Simulation summary

With HSE06, we obtain for HgGaSe2 [I4/mcm] (at 2 GPa) a calculated bandgap of 0.00 eV.
With EAM (force field), we obtain for Ni2AgPb [P4/mmm] (remark: doubtful: it relaxed to a cell whose proportions differ from the given one's by over 8%) a mean atomic volume of 17.4 Å^3/atom.
Calculations on wolframite-type indium vanadate [P2/c] ((100) biaxial strain, ε = +1%) with CHGNet 0.3.0 (machine-learned potential) yield a mean atomic volume of 11.7 Å^3/atom. When unstrained InVO4 (Cmcm) is measured, the volume is 13.53 Å³/atom (diffraction).
Calculations on CuCd2InS4 [Cm] with MACE-MPA-0 (machine-learned potential) yield a lowest optical phonon frequency at Γ (imaginary shown as negative) of 40.47 cm⁻¹.
Calculations on ordered HgS0.6Se0.2Te0.2 [R3m] with HSE06 yield a calculated bandgap of 0.00 eV.
With WC, we obtain for ScInPbCl6 [P312] a calculated Eg (direct) of 3.211 eV.
With r2SCAN, we obtain for Ru6In5Sn [Cmmm] ((001) biaxial strain, ε = +2%) a D(E) averaged from about 0.4 eV below to about 0.4 eV above EF of 0.932 states/eV per atom, an E(ε) − E(0) of 10.61 meV/atom and an avg. in-plane stress (+ = tension) of 5.194 GPa.
Calculations on Bi2VAsO8 [I-4] (with the lattice vectors of Y2VAsO8) with PBEsol yield a calculated Eg (direct) of 2.117 eV.
With PET-MAD-S 1.6 (machine-learned potential), we obtain for Cu2ZnBr2I2 [P1] (remark: without LO-TO splitting) a highest optical phonon frequency at Γ of 201 cm⁻¹.
Calculations on AuCuFe2O4 [P-6m2] ((0001) biaxial strain, ε = -2.4%) with SCAN+rVV10 yield a net magnetization of 1.21 Bohr magnetons per atom.
Calculations on O1-nickel dioxide [P-3m1] (+3% uniaxial strain parallel to [0001]) with LAK yield a calculated Eg (direct) of 1.908 eV.
Calculations on YSc2InC [P4/mmm] with MACE-MPA-0 (machine-learned potential) (remark: without LO-TO splitting) yield a highest optical phonon frequency at Γ of 356 cm⁻¹.
With PBEsol, we obtain for Mn4CuTe8 [F-43m] a lowest optical phonon frequency at Γ (imaginary shown as negative) of 66.39 cm⁻¹.
Calculations on Co4Ag3 [R-3m] (with the lattice vectors of Co4Cu3) with PBEsol yield an average nearest-neighbor distance of 2.353 Å and a mean bond length between the Ag site and its 12 nearest neighbours of 2.539 Å.
Calculations on MoSn2S4Se2 [C2/m] with r²SCAN+rVV10 yield a D(E) averaged from about 0.2 eV below to about 0.2 eV above EF of 0.550 states/eV per atom.
With PBEsol, we obtain for Fr2PtH4 [I4/mmm] a polycrystalline shear modulus in the Voigt-Reuss-Hill approximation of 4.75 GPa, a VRH-averaged elastic modulus E of 12.76 GPa, a C11 of 15.52 GPa, a C12 of 11.51 GPa and a C13 of 11.25 GPa.
With r2SCAN, we obtain for Ti4MnCo [Cmmm] a calculated density of 5.957 g/cm^3, an average nearest-neighbor distance of 2.562 Å, a cell parameter a of 4.228 Å, a b-axis lattice constant of 9.539 Å, a lattice constant c of 4.221 Å and a mean bond length between the Mn site and its 8 nearest neighbours of 2.565 Å.
Calculations on Y3TaS7 [Cmcm] with r²SCAN-L (remark: doubtful: it includes the strain energy of another functional's geometry) yield an E_form of -1.84 eV/atom.
With PBEsol, we obtain for Nb3WFe2 [P4/mmm] (AFM stacking of FM (110) layers) a D(E) averaged from about 0.4 eV below to about 0.4 eV above EF of 0.990 states/eV per atom, a highest spin moment of any atom of 0.775 Bohr magnetons and an E − EFM (reference started ferromagnetic) of 36.24 meV per Fe atom.
With HSE06, we obtain for MgSnN2O8 [C2/m] a mean atomic volume of 10.1 Å^3/atom.
Calculations on Sc5SiSe4S [C2/m] (-3% (001) biaxial strain, out-of-plane dimension fixed) with PBEsol yield a D(E) averaged from about 0.4 eV below to about 0.4 eV above EF of 0.217 states/eV per atom, an E(ε) − E(0) of 24.93 meV/atom and an avg. in-plane stress (+ = tension) of -6.791 GPa.
With MACE-MPA-0 (machine-learned potential), we obtain for La2AlSi2 [Immm] a mean atomic volume of 23.1 Å^3/atom.
Calculations on Li2MoTe4 [I-42m] with rev-vdW-DF2 yield a polycrystalline shear modulus in the Voigt-Reuss-Hill approximation of 5.52 GPa, a VRH-averaged elastic modulus E of 14.47 GPa, a C11 of 27.57 GPa, a C12 of 3.27 GPa, a C13 of 9.00 GPa and a C33 of 17.53 GPa.
With r2SCAN, we obtain for MgCoAgIn [P-42m] (with the lattice vectors of MgIrAgIn) a calculated bandgap of 0.00 eV.